{"formula": "4H-carborundum", "case": "uniaxially strained by -3% along [0001]", "xc": "GFN1-xTB (tight binding)", "energy relative to the unstrained cell [meV/atom]": 14.04, "uniaxial stress, positive in tension [GPa]": -13.37}
{"formula": "tetragonal Ca₂AlTaO₆", "sg": "P4/mmm", "xc": "SevenNet-0 (machine-learned potential)", "remark": "without LO-TO splitting", "top optical phonon [cm⁻¹]": 784}
{"formula": "tetragonal HfTi₂N₃", "sg": "I4/mmm", "case": "biaxially strained by +2.4% in the (100) plane", "xc": "DFT-PBEsol", "volume [Å³ per atom]": 10.5}
{"formula": "orthorhombic diindium trioxide (In₂O₃)", "sg": "Pnma", "xc": "DFT (LDA)", "energy relative to the Pbcn structure [meV/atom]": 171.7}
{"formula": "rhombohedral Pt₃NiAl₄", "sg": "R3", "case": "+2% [1-100] uniaxial strain, lateral dimensions fixed", "xc": "DFT-PBEsol", "mean distance to the nearest neighbour [Å]": 2.522, "shortest distance from Pt to its first shell of neighbours [Å]": 2.515, "longest distance from Pt to its first shell of neighbours [Å]": 3.088}
{"formula": "tetragonal KLa₂TaO₆", "sg": "P4mm", "xc": "RPBE", "energy of formation [eV per atom]": -2.78}
{"formula": "orthorhombic HfTaN₂", "sg": "Amm2", "xc": "DFT-PBEsol", "volume [Å³ per atom]": 10.9}
{"formula": "alpha-calcium difluoride", "case": "biaxially strained by -1.2% in the (001) plane", "observed": "unstrained CaF2 (Fm-3m): smallest direct gap 12.1 eV (far-UV reflectance)", "xc": "rev-vdW-DF2", "theoretical smallest direct gap [eV]": 7.348}
{"formula": "diantimony tritelluride (Sb₂Te₃)", "case": "2D sheet", "xc": "DFT-PBE", "theoretical band gap [eV]": 0.73}
{"formula": "α-NaAlO2", "sg": "R-3m", "case": "+2.4% biaxial strain in the (0001) plane", "xc": "DFT-PBEsol", "hole mass (harmonic mean over directions) [m_e]": 2.125}
{"formula": "cubic germanium(II) sulfide", "sg": "Fm-3m", "observed": "GeS (Pnma): volume 20.54 Å³/atom (diffraction)", "xc": "DFT-PBEsol", "volume [Å³ per atom]": 19.0}
{"formula": "Ni2Zn2SbAs", "sg": "P4mm", "case": "-1.5% uniaxial strain along [001]", "xc": "DFT-PBE", "density of states within about 0.2 eV of the Fermi level [states/eV per atom]": 0.398}
{"formula": "orthorhombic Cs₂TeSe₂", "sg": "Cmc2₁", "case": "uniaxially strained by -0.8% along [010]", "xc": "PET-OMAD-S (machine-learned potential)", "volume [Å³ per atom]": 36.2}
{"formula": "orthorhombic Ru₃NiCuAl₃", "sg": "Amm2", "case": "biaxially strained by +0.5% in the (001) plane", "xc": "MACE-MPA-0 (machine-learned potential)", "volume [Å³ per atom]": 13.2}
{"formula": "tetragonal NaNbO₂S", "sg": "P4/mmm", "case": "under an applied pressure of 15 GPa", "xc": "B3LYP+D3(BJ)", "theoretical smallest direct gap [eV]": 2.144}
{"formula": "tetragonal Mg₇V", "sg": "I4/mmm", "case": "biaxially strained by -1.2% in the (110) plane", "xc": "LAK", "net moment [μB per atom]": 0.00}
{"formula": "lead monosulfide (PbS)", "case": "2D sheet", "xc": "optB88-vdW", "theoretical band gap [eV]": 1.82}
{"formula": "Pb4SSe2Te", "sg": "Pmmm", "xc": "PET-OMat-S (machine-learned potential)", "energy of formation [eV per atom]": -0.51}
{"formula": "monoclinic PdPtBr₄", "sg": "Pc", "xc": "DFT (LDA)", "remark": "without LO-TO splitting", "top optical phonon [cm⁻¹]": 260}
{"formula": "rhombohedral barium metatitanate", "sg": "R3m", "case": "biaxially strained by -3% in the (0001) plane", "xc": "DFT-PBEsol", "remark": "doubtful: the result may have an error that comes from the set-up or the analysis", "hole mass (harmonic mean over directions) [m_e]": 1.112}
{"formula": "elemental bismuth-IV", "case": "biaxially strained by +1.5% in the (100) plane", "observed": "Bi (Cmce): a = 4.53, c = 4.87 Å (film, 1 layer, 295 K, STM, on the paper's own axes); unstrained Bi (A7, R-3m): density 9.8 g/cm³ (293 K)", "xc": "DFT-PBEsol", "lattice constant a [Å]": 11.05, "lattice constant b [Å]": 6.713, "lattice constant c [Å]": 6.721, "density [g/cm³]": 11.14, "mean distance to the nearest neighbour [Å]": 3.311, "shortest distance from Bi to its first shell of neighbours [Å]": 3.257}
{"formula": "orthorhombic AgAuS", "sg": "Cmcm", "xc": "PBE+D3(BJ)", "mean electron mass [electron masses]": 0.11}
{"formula": "triclinic Al₂Ga₄P₃As₃", "sg": "P1", "xc": "HSEsol", "theoretical band gap [eV]": 2.00}
{"formula": "orthorhombic ordered InTe₀.₅S₀.₅", "sg": "Fmmm", "case": "uniaxially strained by -1.6% along [001]", "xc": "PET-MAD-S 1.6 (machine-learned potential)", "energy relative to the unstrained cell [meV/atom]": 0.601, "uniaxial stress, positive in tension [GPa]": -0.412}